Simulation summary

Q: What does vdW-DF2 give for trigonal TiHf2S4Se2 (P-3m1)?
A: The elastic constant C33 is 31.28 GPa, the elastic constant C44 is 6.70 GPa and the Poisson's ratio (Hill average) is 0.251.

Task: estimate the DFT (PBEsol) result for rhombohedral GaZn2CuY4 (R-3m).
Answer: elastic constant C33 127.7 GPa, elastic constant C44 31.75 GPa, Poisson's ratio (Hill average) 0.288, longitudinal speed of sound in a polycrystal 4.419 km/s, transverse speed of sound in a polycrystal 2.413 km/s and elastic Debye temperature 288.4 K

Task: estimate the DFT (PBEsol) result for tetragonal Ga2AsBi (I-42d).
Answer: elastic constant C33 79.57 GPa, elastic constant C44 37.59 GPa and Poisson's ratio (Hill average) 0.267

Q: What does HSEsol give for hexagonal Au3La (P6_3/mmc)?
A: The elastic constant C33 is 174.5 GPa, the elastic constant C44 is 38.96 GPa, the Poisson's ratio (Hill average) is 0.392, the longitudinal speed of sound in a polycrystal is 2.993 km/s, the transverse speed of sound in a polycrystal is 1.263 km/s and the elastic Debye temperature is 152.1 K.

Q: What does DFT (PBEsol) give for tetragonal NiTi2Si2 (P4/mbm)?
A: The elastic constant C33 is 251.6 GPa, the elastic constant C44 is 137.3 GPa, the Poisson's ratio (Hill average) is 0.238, the longitudinal speed of sound in a polycrystal is 7.849 km/s, the transverse speed of sound in a polycrystal is 4.602 km/s and the elastic Debye temperature is 637.0 K.

Task: estimate the DFT (PBEsol) result for ScPt2Zn2Ga2 (R-3m).
Answer: elastic constant C33 222.2 GPa, elastic constant C44 22.86 GPa, Poisson's ratio (Hill average) 0.394, longitudinal speed of sound in a polycrystal 4.108 km/s, transverse speed of sound in a polycrystal 1.717 km/s and elastic Debye temperature 229.3 K

Q: What does DFT (PBEsol) give for tetragonal IrNbSr (P4/nmm)?
A: The elastic constant C33 is 55.98 GPa, the elastic constant C44 is 26.21 GPa, the Poisson's ratio (Hill average) is 0.296, the longitudinal speed of sound in a polycrystal is 3.595 km/s, the transverse speed of sound in a polycrystal is 1.935 km/s and the elastic Debye temperature is 220.7 K.

Q: What does DFT (PBEsol) give for HfZrCSb (P-3m1)?
A: The elastic constant C33 is 253.1 GPa, the elastic constant C44 is 115.4 GPa, the Poisson's ratio (Hill average) is 0.307, the longitudinal speed of sound in a polycrystal is 4.939 km/s, the transverse speed of sound in a polycrystal is 2.605 km/s and the elastic Debye temperature is 335.9 K.

Q: What does DFT (r2SCAN) give for tetragonal Sc5SiS4 (I4/m)?
A: The elastic constant C33 is 231.6 GPa, the elastic constant C44 is 48.70 GPa, the Poisson's ratio (Hill average) is 0.233, the longitudinal speed of sound in a polycrystal is 7.261 km/s, the transverse speed of sound in a polycrystal is 4.285 km/s and the elastic Debye temperature is 536.4 K.

Task: estimate the DFT (PBEsol) result for trigonal In5AgNi2Pd2 (P3m1).
Answer: elastic constant C33 209.3 GPa, elastic constant C44 38.50 GPa, Poisson's ratio (Hill average) 0.340, longitudinal speed of sound in a polycrystal 4.224 km/s, transverse speed of sound in a polycrystal 2.081 km/s and elastic Debye temperature 264.5 K

Experiment gives Ni3In (P63/mmc) a Debye temperature of 297 K (single crystal, calorimetric, low-temperature specific heat).
Task: estimate the DFT (PBEsol) result for Ni3In (I4/mmm).
Answer: elastic constant C33 209.6 GPa, elastic constant C44 93.11 GPa, Poisson's ratio (Hill average) 0.352, longitudinal speed of sound in a polycrystal 5.152 km/s, transverse speed of sound in a polycrystal 2.464 km/s and elastic Debye temperature 355.8 K

Task: estimate the rVV10 result for trigonal Ga3In5Se6S2 (P3m1).
Answer: elastic constant C33 40.51 GPa, elastic constant C44 7.97 GPa and Poisson's ratio (Hill average) 0.286

Task: estimate the DFT (r2SCAN) result for trigonal AlLaGe2 (P-3m1).
Answer: elastic constant C33 123.2 GPa, elastic constant C44 47.60 GPa, Poisson's ratio (Hill average) 0.336, longitudinal speed of sound in a polycrystal 4.351 km/s, transverse speed of sound in a polycrystal 2.161 km/s and elastic Debye temperature 253.7 K

Q: What does DFT (PBEsol) give for hexagonal SnCuCa (P-62m)?
A: The elastic constant C33 is 83.58 GPa, the elastic constant C44 is 46.61 GPa, the Poisson's ratio (Hill average) is 0.255, the longitudinal speed of sound in a polycrystal is 4.336 km/s, the transverse speed of sound in a polycrystal is 2.488 km/s and the elastic Debye temperature is 297.9 K.

Q: What does DFT (PBEsol) give for CsSrSbBr6 (P312)?
A: The elastic constant C33 is 8.43 GPa, the elastic constant C44 is 4.70 GPa, the Poisson's ratio (Hill average) is 0.349, the longitudinal speed of sound in a polycrystal is 2.007 km/s, the transverse speed of sound in a polycrystal is 0.965 km/s and the elastic Debye temperature is 92.19 K.

Q: What does DFT (PBEsol) give for tetragonal Ga3PdIr2 (P4/mmm)?
A: The elastic constant C33 is 246.6 GPa, the elastic constant C44 is 52.93 GPa, the Poisson's ratio (Hill average) is 0.367, the longitudinal speed of sound in a polycrystal is 4.575 km/s, the transverse speed of sound in a polycrystal is 2.099 km/s and the elastic Debye temperature is 292.2 K.